Simulation summary

crystal & space group & case & measured & method & atomic volume [Å³ per atom] \\
\hline
W4Al2CN & P-3m1 & - & - & PET-MAD-S 1.6 (machine-learned potential) & 12.8 \\
iodargyrite (AgI) & - & pressure: 2 GPa & AgI (P63mc) at ambient pressure: volume = 34.03 Å³/atom (diffraction) & DFT (r2SCAN) & 33.5 \\